{"formula": "BaCu4As2", "sg": "Cmmm", "case": "+2.4% biaxial strain in the (100) plane", "xc": "HSE12s+SOC", "computed band gap [eV]": 0.00}
{"formula": "Ba2RuCuN", "sg": "P4/mmm", "xc": "HSEsol", "lowest zone-center optical phonon frequency (negative if imaginary) [cm^-1]": 29.45}
{"formula": "ordered Sn0.6Ge0.2Si0.2", "sg": "R3m", "case": "[1-100]–[0001] shear strain: +3.6%", "xc": "GFN1-xTB (tight binding)", "strain energy Es [meV/atom]": 2.179, "stress in shear [GPa]": 0.667}
{"formula": "V3WAl2C2", "sg": "P3m1", "xc": "r2SCAN+SOC", "cell volume per atom [Å^3/atom]": 12.2}
{"formula": "γ-TiAl", "sg": "P4/mmm", "case": "-1% uniaxial strain parallel to [001]", "xc": "r²SCAN", "average Poisson strain [%]": 0.308}
{"formula": "Ga4BNP4", "sg": "R3m", "xc": "HISS", "computed band gap [eV]": 0.91}
{"formula": "HfZnGa2", "sg": "P4/mmm", "xc": "GGA-PBEsol", "remark": "without LO-TO splitting", "ω_max(Γ) [cm^-1]": 215}
{"formula": "GaB3Sb3As", "sg": "Pmm2", "xc": "GGA-PBEsol", "remark": "doubtful: the gap is so narrow that the bands may be inverted", "harmonic average of the effective mass of holes over crystal directions [mₑ]": 0.185}
{"formula": "1T-PtS2", "case": "+3% biaxial strain parallel to (10-10)", "xc": "HSE06+D3", "remark": "without LO-TO splitting", "ω_max(Γ) [cm^-1]": 347, "experiment": "PtS2 (P-3m1): highest zone-centre phonon 343 cm⁻¹ (film, Raman)"}
{"formula": "CaAl2Ge2", "sg": "C2/m", "xc": "GGA-PBEsol", "computed band gap [eV]": 0.00}
{"formula": "PtMnTe4", "sg": "P2/m", "xc": "r2SCAN+SOC", "remark": "not the ground state", "net spin moment [μB per atom]": 0.57}
{"formula": "CrIrSe", "sg": "Cmcm", "xc": "HSE12", "density of electronic states g(E) within roughly 0.2 eV on either side of the Fermi level [states/eV per atom]": 0.214}